* ZrHfAg (space group P4/nmm): PET-OMAD-S (machine-learned potential) (remark: without LO-TO splitting) ω_max(Γ) 169 cm-1
* ordered Cd0.5Zn0.5Te (space group R3m, rhombohedral), sheared by +6.75% between the [1-100] and [0001] axes: GGA-PBEsol (remark: without LO-TO splitting) ω_max(Γ) 177 cm-1
* ZrNbVN3 (space group P6322): MACE-MPA-0 (machine-learned potential) (remark: without LO-TO splitting) ω_max(Γ) 492 cm-1
* pyrite-type silicon(IV) oxide, at a pressure of 1.5 GPa: vdW-DF3-opt1 (remark: without LO-TO splitting) ω_max(Γ) 808 cm-1 [measured: SiO2 (P42/mnm) at ambient pressure: highest zone-centre phonon 966.2 cm⁻¹ (Raman)]
* VF2Cl2 (space group P2/c, monoclinic), at a pressure of 1.5 GPa: r2SCAN+D3(BJ) (remark: without LO-TO splitting) ω_max(Γ) 627 cm-1
* K2Cd2OSe2 (space group C2/m), +1.5% biaxial strain in the (010) plane: GGA-PBEsol (remark: without LO-TO splitting) ω_max(Γ) 550 cm-1
* RbCl2F (space group P4/mmm, tetragonal): GGA-PBEsol (remark: without LO-TO splitting) ω_max(Γ) 442 cm-1
* VCo2 (space group Immm, orthorhombic): GGA-PBEsol (remark: without LO-TO splitting) ω_max(Γ) 274 cm-1
* In7P2As2Sb3 (space group R3m, rhombohedral), +2.4% [0001] uniaxial strain, lateral dimensions fixed: GGA-PBEsol (remark: without LO-TO splitting) ω_max(Γ) 285 cm-1
* stannite Cu2ZnGeS4 (space group I-42m), -1.5% biaxial strain in the (001) plane, other dimensions held: CHGNet 0.3.0 (machine-learned potential) (remark: without LO-TO splitting) ω_max(Γ) 276 cm-1
* Cu3Au2Sn (space group C2/m), -1% biaxial strain in the (010) plane: r2SCAN meta-GGA (remark: without LO-TO splitting) ω_max(Γ) 187 cm-1
* tetragonal cuprous mercuric iodide, under uniaxial strain of -3% in the [001] direction: MACE-MPA-0+D3(BJ) (machine-learned potential) (remark: without LO-TO splitting) ω_max(Γ) 135 cm-1